DFT results

We ran DFT-PBEsol on γ-N<sub>4</sub>Si<sub>3</sub> (+1% equibiaxial strain in (001), other strain components zero) (remark: doubtful) and found that its strain energy is 3.599 meV per atom.

We ran r²SCAN+rVV10 on InGa5P4 [R3m] and found that its electronic DOS in a window of about ±0.2 eV centered on the Fermi energy is 0.060 states/eV per atom.

We ran DFT-PBEsol on FeLaNaO<sub>6</sub>Ta [F-43m, #216] and found that its electronic DOS in a window of about ±0.2 eV centered on the Fermi energy is 0.378 states/eV per atom, its electron spin polarization in an energy window around E<sub>F</sub> is -100 % and its maximum atom-resolved spin moment is 0.904 Bohr magnetons.

When alpha-GeTe [R3m, #160] is calculated with r²SCAN+rVV10, the ρ is 6.109 g/cm³, the average nearest-neighbor distance is 2.813 Å, the lattice parameter a is 4.174 Å, the lattice parameter c is 10.82 Å and the min. NN distance for Ge is 2.813 Å. As measured, GeTe (R3m) has a density of 6.2 g/cm³ (approximate) and a = 4.165, c = 10.67 Å (rhombohedral distorted rocksalt, 309 K, hexagonal setting, neutron powder diffraction).

When Ruddlesden–Popper Cl<sub>2</sub>Co<sub>2</sub>O<sub>5</sub>Sr<sub>3</sub> (uniaxially strained by -1.5% along [110]) is calculated with PBE+D3(BJ) (remark: doubtful), the maximum atom-resolved spin moment is 1.232 Bohr magnetons.

We ran DFT-PBEsol on C<sub>2</sub>VW [Pmm2, #25] (+3% equibiaxial strain in (001)) and found that its electronic DOS in a window of about ±0.2 eV centered on the Fermi energy is 0.738 states/eV per atom, its Fermi velocity averaged over the Fermi surface is 3.026 10⁵ m/s, its strain energy is 36.68 meV per atom and its avg. in-plane stress (+ = tension) is 19.65 GPa.

When AlGaNSb [Pmm2, #25] is calculated with PET-OMat-S (machine-learned potential), the volume per atom is 19.0 Å³ per atom.

When Mo4Cr2CN [P-3m1] is calculated with DFT-PBE (remark: doubtful), the calculated band gap is 0.00 eV.

When BaO<sub>9</sub>Sr<sub>2</sub>Ti<sub>3</sub> [Cmmm, #65] is calculated with DFT-PBEsol, the effective mass of electrons is 0.54 mₑ.

We ran DFT-PBEsol on Al<sub>2</sub>CuPt [P3m1, #156] and found that its in-plane ρλ product is 8.990 10⁻¹⁶ Ω m² and its out-of-plane (c-axis) ρλ product is 9.700 10⁻¹⁶ Ω m².

When BaF<sub>4</sub>Sr [P4/mmm, #123] is calculated with WC, the lowest q = 0 optical phonon frequency ν<sub>opt</sub> (minus sign if imaginary) is 109.1 cm⁻¹.

We ran DFT-PBEsol on HfO<sub>8</sub>TiZr<sub>2</sub> [Immm, #71] (+1.6% equibiaxial strain in (001), other strain components zero) (remark: doubtful) and found that its effective mass of electrons is 1.31 mₑ.

When L12 Pt<sub>3</sub>Sc is calculated with DFT-PBE, the volume per atom is 16.1 Å³ per atom. In experiments on Pt3Sc (Pm-3m), the volume is 15.50 Å³/atom (diffraction).

When GeSi [P-3m1, #164] (uniaxially strained by -3% along [0001]) is calculated with Tersoff (force field), the lowest q = 0 optical phonon frequency ν<sub>opt</sub> (minus sign if imaginary) is 80.43 cm⁻¹.

We ran DFT-r2SCAN on CoF<sub>11</sub>LiTi<sub>2</sub> [C2/m, #12] and found that its net magnetization is 0.20 μB per atom.

We ran vdW-DF-cx on BeCdSSe [P3m1, #156] and found that its calculated band gap is 1.04 eV.

We ran MACE-MPA-0 (machine-learned potential) on SSe<sub>2</sub>Sn<sub>3</sub> [P-3m1, #164] (pressure: 3 GPa) and found that its lowest q = 0 optical phonon frequency ν<sub>opt</sub> (minus sign if imaginary) is 61.94 cm⁻¹.

When cubic BaF<sub>2</sub> [Fm-3m, #225] is calculated with GW (G₀W₀@PBE), the calculated minimum direct band gap is 9.586 eV. Experimentally, it has a smallest direct gap of 11.0 eV (far-UV reflectance).

When Gd3ZnC [Pm-3m] is calculated with SevenNet-0 (machine-learned potential), the bulk modulus is 76 GPa.

We ran HSE06@PBE on Mg<sub>2</sub>Sb<sub>2</sub>Sr [P-3m1, #164] and found that its calculated band gap is 1.54 eV.

We ran DFT-PBE on layered perovskite LaLiO<sub>4</sub>Ti (-1.5% equibiaxial strain in (001)) and found that its lattice parameter a is 3.711 Å, its lattice parameter c is 12.64 Å, its ρ is 4.916 g/cm³, its average nearest-neighbor distance is 2.037 Å, its shortest La–neighbor distance in the first coordination shell is 2.394 Å and its longest La–X distance (X = first-shell neighbor) is 2.679 Å. Experimentally, unstrained LaLiO4Ti (Ruddlesden-Popper type, P4/nmm) has a = 3.772, c = 12.083 Å.

When La<sub>6</sub>MgSi [P4/mmm, #123] is calculated with DFT-r2SCAN, the ΔE<sub>f</sub> is -0.17 eV atom⁻¹.

When Al<sub>2</sub>MnNi<sub>3</sub> [P4/mmm, #123] (uniaxially strained by -0.75% along [100]) is calculated with DFT (LDA), the electronic DOS in a window of about ±0.2 eV centered on the Fermi energy is 0.568 states/eV per atom, the electron spin polarization in an energy window around E<sub>F</sub> is -20.40 % and the maximum atom-resolved spin moment is 3.412 Bohr magnetons.

When SiSn [C2/c, #15] (+1% equibiaxial strain in (001), other strain components zero) is calculated with DFT-PBE, the average nearest-neighbor distance is 2.522 Å, the shortest Si–neighbor distance in the first coordination shell is 2.399 Å and the longest Si–X distance (X = first-shell neighbor) is 2.649 Å.